Calculated properties

| Crystal | Space group | Case | Method | Remark | Result | experimental value |
|---|---|---|---|---|---|---|
| lithium zinc phosphate | I-4, #82 | - | PBEsol+U | - | average volume per atom 12 Å^3/atom | LiZnPO4 (Cc): volume 12.02 Å³/atom (diffraction) |
| Hg4BeS4Se | R3m, #160 | - | r2SCAN | - | formation energy from the elements -0.3 eV per atom | - |
| CsWBr6 | R-3m | +3% biaxial strain in the (0001) plane | HSE06 | doubtful: the average over energy may be far from the value at the Fermi level itself, and can even change the other way | D(E) averaged from about 0.2 eV below to about 0.2 eV above EF 0.657 states/eV per atom | - |
| bismuth scandate | R3c, #161 | - | MACE-MPA-0 (machine-learned potential) | - | highest Γ-point phonon frequency of the simulation cell 619.5 cm-1 | - |